DFT results

According to PBEsol, Ca2USb2O10 (C2/m) has a lowest optical phonon at the zone centre (negative if imaginary) of -141.3 cm⁻¹, a mean electronic relative permittivity of 4.039 and a long-wavelength refractive index (mean over directions) of 2.010. At the HSE06 level, fergusonite YNbO4 (C2/c) shows a calculated smallest direct gap of 5.450 eV and a hole mass (harmonic mean over directions) of 1.699 m_e. As measured, YNbO4 (C2/c) has a band gap of 4.1 eV (powder, absorption edge and luminescence excitation). At the rVV10 level, C5H4F2OS2 (C2/c) ((100) in-plane biaxial strain of +1%) shows a volume of 12.8 Å³/atom. According to HSE06, Ba2ZnO3 (barium zinc oxide) (Immm) (uniaxial strain ∥ [100]: -1%) has a longest distance from Ba to its first shell of neighbours of 2.825 Å and a mean transverse strain of 0.231 %. At the r2SCAN level, intermetallic MnGaAl3 (Imma) shows a calculated band gap of 0.00 eV. According to mBEEF, Ca2Pd3AgGa4 (P-4m2) (+1% biaxial strain in the (001) plane) has a density of states within about 0.2 eV of the Fermi level of 0.520 states/eV per atom. At the r2SCAN level, ordered Sn1.25Si0.75Pb (P3m1) ((11-20) in-plane biaxial strain of +3%) shows a volume of 34.5 Å³/atom. According to r2SCAN, half-Heusler MgCuSb (+3% biaxial strain in (001), no Poisson relaxation) has a density of states within about 0.2 eV of the Fermi level of 0.118 states/eV per atom, an energy relative to the unstrained cell of 16.90 meV/atom and a mean in-plane stress, positive in tension of 4.366 GPa.